Simulation summary

According to optB88-vdW, half-Heusler YPtBi ([111] axis strained uniaxially by +1%) has an average volume per atom of 25.8 Å3/atom.
According to GFN1-xTB (tight binding), InGaPAs [P3m1] (-1.6% (0001) biaxial strain) has an average volume per atom of 23.8 Å3/atom.
According to LDA, simple cubic Bi [Pm-3m] has an average volume per atom of 32.8 Å3/atom. In the lab, Bi (R-3m) shows a volume of 35.38 Å³/atom (diffraction).
According to PBEsol, Cd6S5Se [Cm] (+3% (001) biaxial strain) has an average volume per atom of 25.9 Å3/atom.
At the SevenNet-l3i5 (machine-learned potential) level, hcp Co [P6_3/mmc] (initial symmetry P-3m1) shows an average volume per atom of 10.8 Å3/atom. In experiments on it, the volume is 11.08 Å³/atom (diffraction).
According to PBE+D3(BJ), ordered Ga0.5Al0.5As [P3m1] has an average volume per atom of 23.0 Å3/atom.
According to CHGNet 0.3.0 (machine-learned potential), Fe7Ni [Im-3m] has an average volume per atom of 11.6 Å3/atom.
According to LDA, Sr3ZrHfTiO9 [Amm2] (+0.75% (100) biaxial strain) has an average volume per atom of 13.1 Å3/atom.
According to PBE+D3, Ga6AlSb3As4 [R3m] has an average volume per atom of 26.0 Å3/atom.
According to MACE-MPA-0 (machine-learned potential), CdHgZn2S4 [Cm] (at 1.5 GPa) has an average volume per atom of 22.7 Å3/atom.
At the PBEsol level, NaInSe2 [R-3m] shows an average volume per atom of 23.8 Å3/atom. When it is measured, the volume is 23.79 Å³/atom (diffraction).
At the PBE level, LiFe6Ge3Si [R3m] ([0001] axis strained uniaxially by -3.6%) shows an average volume per atom of 12.4 Å3/atom.
At the Tersoff (force field) level, Si7C [P-43m] (-3% biaxial strain in the (001) plane) shows an average volume per atom of 16.4 Å3/atom.
According to PBEsol, KBaFe4As4 [C2/m] (+1.5% biaxial strain in the (100) plane) has an average volume per atom of 19.1 Å3/atom.
At the PBE+U level, MnTlOF3 [P2_1] shows an average volume per atom of 15.0 Å3/atom.
At the PET-OMat-S (machine-learned potential) level, Nb2CN [P-3m1] (P-3m1 atomic arrangement with 8% mixed pairs) shows an average volume per atom of 11.1 Å3/atom.
At the PBEsol level, TaNbC2 [P4/mmm] (at 10 GPa) shows an average volume per atom of 10.7 Å3/atom.
At the PET-MAD-S 1.6 (machine-learned potential) level, K2PdC2 [P-3m1] ([0001] axis strained uniaxially by +2.4%) shows an average volume per atom of 24.1 Å3/atom.
At the MACE-MPA-0 (machine-learned potential) level, CaTiO2S [P4/mmm] shows an average volume per atom of 14.8 Å3/atom.
At the PBE level, Pd2Ge [P63/mmc] (at 2.5 GPa) shows an average volume per atom of 15.1 Å3/atom.
According to LDA, ZrPtS4 [P2/m] has an average volume per atom of 18.7 Å3/atom.
According to PBEsol, GdPt4In [F-43m] has an average volume per atom of 18.0 Å3/atom.
According to PBE, CsCl-type TlI has an average volume per atom of 39.2 Å3/atom. Measurements on it find a volume of 36.99 Å³/atom (diffraction).
According to PBE+D3(BJ), In3GaSe2S2 [P3m1] (-1.5% biaxial strain in the (0001) plane) has an average volume per atom of 26.1 Å3/atom.
At the PBEsol level, ordered Pd2Ge0.5Si0.5 [C2/m] shows an average volume per atom of 15.6 Å3/atom.
At the PET-OMAD-S+D3(BJ) (machine-learned potential) level, K4ZnP2 [C2221] (+3% biaxial strain in the (001) plane) shows an average volume per atom of 29.6 Å3/atom. Experimentally, unstrained K4ZnP2 (R-3m) has a volume of 34.53 Å³/atom (diffraction).
According to PBE, CoNi4Si10 [Immm] ([001] axis strained uniaxially by +1%) has an average volume per atom of 13.3 Å3/atom.
According to PBEsol, ordered CdS0.75Se0.25 [P3m1] has an average volume per atom of 25.6 Å3/atom.
At the r²SCAN level, BaSc2TiO6 [R32] shows an average volume per atom of 13.2 Å3/atom.
According to PBE, AlB5N6 [P3m1] ([1-100] axis strained uniaxially by -1%) has an average volume per atom of 6.7 Å3/atom.
According to PBE+D3(BJ), cinnabar-type HgSe (+0.5% (0001) biaxial strain) has an average volume per atom of 26.1 Å3/atom. When unstrained HgSe (F-43m) is measured, the volume is 27.98 Å³/atom (diffraction).
At the PET-MAD-S 1.6 (machine-learned potential) level, Ca2Pb3Si3 [P-4m2] shows an average volume per atom of 24.1 Å3/atom.